Simulation summary

| Formula | Symmetry | Functional | Volume [Å³/atom] | experimental value |
|---|---|---|---|---|
| Cu2FeO5B | No. 14 | r2SCAN+U | 10 | - |
| Sc3Te2S2 | No. 12 | r²SCAN | 24 | - |
| reidite (ZrSiO4) | - | r2SCAN+rVV10 | 10 | volume = 10.09 Å³/atom (diffraction) |
| Bi3AgO6 | No. 10 | r2SCANh | 15 | - |
| Ti3MnSr4O12 | No. 229 | r2SCAN+U | 12 | - |
| Ca4Sb2O9 | No. 165 | r²SCAN | 14 | - |
| β-ZnP2 | No. 14 | r²SCAN | 20 | ZnP2 (P41212): volume = 19.99 Å³/atom (diffraction) |
| cubic ZnRbF3 | - | r²SCAN | 14 | ZnRbF3 (P63/mmc): volume = 14.50 Å³/atom (diffraction) |
| Ag2CaTe2 | No. 164 | r²SCAN | 28 | - |
| Ni4DyAs2 | No. 136 | r²SCAN | 14 | - |
| AlGa7Sb8 | No. 216 | r²SCAN | 29 | - |
| Ca3LiSb | No. 63 | r²SCAN | 30 | - |
| CdZn3Se4 | P-43m | HSE06 | 25 | - |
| ZrHf | No. 187 | r²SCAN | 23 | - |
| Ga2Ni3Tm | No. 191 | r²SCAN | 14 | - |
| InAg3Ba4 | No. 25 | r²SCAN | 38 | - |
| SnGe2Si | I-42d | r²SCAN | 25 | - |
| TaMn3 | Fm-3m | r²SCAN | 15 | - |
| Nb2Ru3Zn | P-3m1 | r²SCAN | 15 | - |
| VRaSe3 | No. 36 | r²SCAN | 27 | - |
| RuBiO5 | No. 1 | r2SCAN+rVV10 | 16 | - |
| BeCdS2 | No. 122 | r2SCAN+rVV10 | 19 | - |
| Ag2BaO2 | No. 141 | r²SCAN | 19 | - |
| CrB-type NiPr | - | r²SCAN | 22 | volume = 22.06 Å³/atom (diffraction) |
| PdZr2 | No. 63 | r²SCAN | 20 | PdZr2 (I4/mmm): volume = 19.87 Å³/atom (diffraction) |
| TmBO3 | No. 40 | r2SCAN+rVV10 | 11 | TmBO3 (P63/mcm): volume = 10.88 Å³/atom (diffraction) |
| ludwigite-type Ni2AlO5B | - | r2SCAN+U | 9 | - |
| TiSn9O20 | C2/m | r2SCAN+rVV10 | 12 | - |
| BaMg2V2O8 | I41/acd | r2SCAN+U | 13 | volume = 12.55 Å³/atom (diffraction) |
| Pb3Sr | No. 221 | r²SCAN | 31 | Pb3Sr (P4/mmm): volume = 30.84 Å³/atom (diffraction) |
| Mg2SnGeN4 | Pmn21 | r²SCAN | 13 | - |
| WTa3Te2S6 | No. 44 | rev-vdW-DF2 | 21 | - |